Computed values

* ordered AgMg2GaSe1.5S2.5 (No. 1): PET-MAD-S 1.6 (machine-learned potential) polycrystalline shear modulus in the Voigt-Reuss-Hill approximation 18.45 GPa, Young's modulus (Voigt–Reuss–Hill average) 49.83 GPa, maximum zone-centre vibrational frequency of the computational cell 361.5 1/cm, ΔE_mix vs. Pmn21 AgMg2GaS4 and Pmn21 AgMg2GaSe4 0.916 meV atom⁻¹, Poisson's ratio (Voigt–Reuss–Hill average) 0.350, longitudinal sound velocity vl (polycrystalline) 4.617 km s⁻¹
* ZnSiO3 (No. 155): MACE-MPA-0 (machine-learned potential) polycrystalline shear modulus in the Voigt-Reuss-Hill approximation 77.60 GPa, Young's modulus (Voigt–Reuss–Hill average) 206.7 GPa, C11 314.6 GPa, C12 191.8 GPa, C13 102.6 GPa, C33 417.7 GPa
* ordered AlSb0.5As0.5 (No. 31): PET-OMat-S (machine-learned potential) polycrystalline shear modulus in the Voigt-Reuss-Hill approximation 33.76 GPa, Young's modulus (Voigt–Reuss–Hill average) 84.56 GPa, maximum zone-centre vibrational frequency of the computational cell 354.2 1/cm
* Ge5Si7 (No. 146): GGA-PBEsol polycrystalline shear modulus in the Voigt-Reuss-Hill approximation 56.24 GPa, Young's modulus (Voigt–Reuss–Hill average) 137.9 GPa, C11 169.3 GPa, C12 47.57 GPa
* Ti2Si2N4SO (Cm): SevenNet-0+D3(BJ) (machine-learned potential) polycrystalline shear modulus in the Voigt-Reuss-Hill approximation 57.22 GPa, Young's modulus (Voigt–Reuss–Hill average) 143.2 GPa, maximum zone-centre vibrational frequency of the computational cell 986.9 1/cm
* MgZnGeO4 (No. 74): SevenNet-0 (machine-learned potential) polycrystalline shear modulus in the Voigt-Reuss-Hill approximation 73.87 GPa, Young's modulus (Voigt–Reuss–Hill average) 192.7 GPa, maximum zone-centre vibrational frequency of the computational cell 719.2 1/cm, Poisson's ratio (Voigt–Reuss–Hill average) 0.304, longitudinal sound velocity vl (polycrystalline) 7.197 km s⁻¹, transverse sound velocity vt of the polycrystalline aggregate 3.816 km s⁻¹
* Co2NiPtSi8 (No. 10): GFN1-xTB (tight binding) polycrystalline shear modulus in the Voigt-Reuss-Hill approximation 14.09 GPa, Young's modulus (Voigt–Reuss–Hill average) 40.79 GPa, maximum zone-centre vibrational frequency of the computational cell 380.6 1/cm, Poisson's ratio (Voigt–Reuss–Hill average) 0.447, longitudinal sound velocity vl (polycrystalline) 5.152 km s⁻¹, transverse sound velocity vt of the polycrystalline aggregate 1.594 km s⁻¹
* ferroelectric LiTaO3 (R3c): GGA-PBE polycrystalline shear modulus in the Voigt-Reuss-Hill approximation 81.89 GPa, Young's modulus (Voigt–Reuss–Hill average) 200.3 GPa, C11 218.4 GPa, C12 50.30 GPa, C13 74.68 GPa, C33 256.3 GPa; vs experiment: shear modulus = 92.02 GPa (trigonal, 298 K, Hill average of single-crystal elastic constants), Young's modulus = 200 GPa (approximate value), C11 = 233 GPa (single crystal, 298 K, constant field), C12 = 46.53 GPa (296 K, ultrasonic velocities), C13 = 81.2 GPa (single crystal, 298 K), C33 = 275 GPa (single crystal, 298 K)
* Ba2TiNbO6 (Fm-3m): MACE-MPA-0 (machine-learned potential) polycrystalline shear modulus in the Voigt-Reuss-Hill approximation 87.35 GPa, Young's modulus (Voigt–Reuss–Hill average) 220.9 GPa, maximum zone-centre vibrational frequency of the computational cell 607.5 1/cm, Poisson's ratio (Voigt–Reuss–Hill average) 0.264, longitudinal sound velocity vl (polycrystalline) 6.655 km s⁻¹, transverse sound velocity vt of the polycrystalline aggregate 3.767 km s⁻¹
* Zr3Si3N8 (No. 166): PET-OMat-S (machine-learned potential) polycrystalline shear modulus in the Voigt-Reuss-Hill approximation 59.34 GPa, Young's modulus (Voigt–Reuss–Hill average) 162.7 GPa, C11 285.4 GPa, C12 183.2 GPa, C13 138.6 GPa, C33 405.6 GPa
* ordered La6Al0.5Ga0.5As (No. 139): PET-OMat-S (machine-learned potential) polycrystalline shear modulus in the Voigt-Reuss-Hill approximation 22.10 GPa, Young's modulus (Voigt–Reuss–Hill average) 56.37 GPa, maximum zone-centre vibrational frequency of the computational cell 169.6 1/cm, ΔE_mix vs. P4/mmm La6GaAs and P4/mmm La6AlAs 0.192 meV atom⁻¹
* ordered CaSe0.25S0.75 (No. 221): GGA-PBEsol polycrystalline shear modulus in the Voigt-Reuss-Hill approximation 40.10 GPa, Young's modulus (Voigt–Reuss–Hill average) 98.08 GPa, ΔE_mix vs. Fm-3m CaS and Fm-3m CaSe 12.57 meV atom⁻¹, Poisson's ratio (Voigt–Reuss–Hill average) 0.223, longitudinal sound velocity vl (polycrystalline) 6.103 km s⁻¹, transverse sound velocity vt of the polycrystalline aggregate 3.644 km s⁻¹